| crystal | space group | system | method | remark | result | expt. |
|---|---|---|---|---|---|---|
| ordered CdS0.5Te0.5 | R3m | (11-20) facet, 8.9 Å slab | rSCAN | doubtful: it includes the strain energy of another functional's geometry | surface energy 0.25 J/m^2 | - |
| hexagonal GaP | - | - | DFT (LDA) | - | calculated Eg 1.11 eV | GaP (P63mc): band gap = 2.19 eV (nanostructure, film, 10 K, photoluminescence excitation) |
| rock salt FNa | - | - | HSE06@PBE | - | calculated largest Eg near the Fermi energy 8.520 eV; calculated E_gap (HOMO-LUMO) 8.520 eV | band gap = 11.5 eV (approximate) |
| 3R-S2W | - | nanosheet, N = 5 layers | PBE+D3(BJ) | - | cleaving energy 0.58 J/m^2 | - |
| Al3As6Ga2In | P1 | tin incorporated on the gallium sublattice (site 1 of 2), 1 out of 4 | PBE+D3 | - | calculated largest Eg near the Fermi energy 0.437 eV; calculated E_gap (HOMO-LUMO) 0.000 eV | - |
| Ge2NiZr | Pmn2_1 | (100) facet, 5.9 Å slab | RPBE | - | surface energy 1.13 J/m^2 | - |
| Pd2GeSi | Pmc21 | - | DFT-PBEsol | - | density of states within about 0.4 eV of the Fermi energy 0.261 states/eV per atom | - |
| ordered Zr0.5Ti0.5O2 | C2 | (100) facet, 9.7 Å slab | rigid-ion Morse (force field) | doubtful | surface energy 1.95 J/m^2 | - |
| Ga2La | P6/mmm | - | DFT (LDA) | - | density of states within about 0.4 eV of the Fermi energy 0.542 states/eV per atom | - |
| C3NTi4 | R-3m | (11-20) facet, 7.6 Å slab | DFT-PBEsol | - | density of states within about 0.2 eV of the Fermi energy 0.335 states/eV per atom | - |
| NbO5Ta | Pmm2 | neutral copper in an interstitial position, 28-atom host supercell, chemical potentials taken from the elemental phases | DFT-PBE | - | defect formation enthalpy ΔHf 1.76 eV | - |
| ordered AlAs0.25Sb0.75 | Amm2 | - | DFT-r2SCAN | - | volume 27.7 Å³ per atom | - |